Calculated properties

We ran PBEsol on Sc4PtNi2In (R-3m) (remark: without LO-TO splitting) and found that its top optical phonon is 250 cm-1.
When CsPtF6 (R-3) is measured, the highest zone-centre phonon is 636 cm⁻¹ (Raman). We ran PET-MAD-S 1.6 (machine-learned potential) on CsPtF6 (R-3m) (remark: without LO-TO splitting) and found that its top optical phonon is 625 cm-1.
We ran PET-OMat-S (machine-learned potential) on Pb₂Cd₄SSe₅ (P3m1) (remark: without LO-TO splitting) and found that its top optical phonon is 199 cm-1.
When the magnesium silver molybdenum selenide MgAg₂MoSe₄ (I-4) is calculated with PBEsol (remark: not the ground state; without LO-TO splitting), the top optical phonon is 275 cm-1.